DFT results

TiAl₅ in No. 182, (213̄0)-oriented surface
functional: r²SCAN
work function φ: 4.08 eV

NaCoMnGeO₆ in No. 149
functional: r²SCAN
mean atomic volume: 11.7 Å3/atom

SrO2 in I4/mmm
functional: rev-vdW-DF2
mean atomic volume: 14.0 Å3/atom
measured: volume 13.76 Å³/atom (diffraction)

CuMg₂O₃ in No. 71
functional: r2SCAN+U
remark: with a line 99% as strong at 355 cm⁻¹
ν (strongest IR line): 450 cm⁻¹

CoNi5Si2 in P4/mmm, (110) surface
functional: r²SCAN
work function φ: 4.60 eV

HgIn in No. 166, (101̄1)-oriented surface
functional: r2SCAN+rVV10
surface energy per unit area: 0.64 J/m2

Ba3LaZr2Ti2N8 in Cm
functional: r2SCAN+rVV10
formation energy from the elements: -1.61 eV/atom

Lu3InO6 in R-3, (21-34) surface
functional: r²SCAN
surface energy per unit area: 1.44 J/m2

ordered ZnHf₀.₅Ti₀.₅N₂ in No. 7
functional: GGA-PBEsol
net spin moment: 0.00 μB/atom

TiNbB2 in Amm2
functional: r²SCAN
B0: 244 GPa

MgBe₂S₃ in No. 9
functional: r2SCAN+rVV10
calculated direct band gap: 4.73 eV

Sc₂BSe in No. 194, spin-orbit: if heavy
functional: phonons alone in r2SCAN, at 300 K
intrinsic (phonon-limited) resistivity ρe-ph at T = 300 K (r²SCAN plus SOC correction, if any): 59.02 μΩ·cm
electron MFP at 300 K (r²SCAN, incl. SOC correction if any): 4.9 nm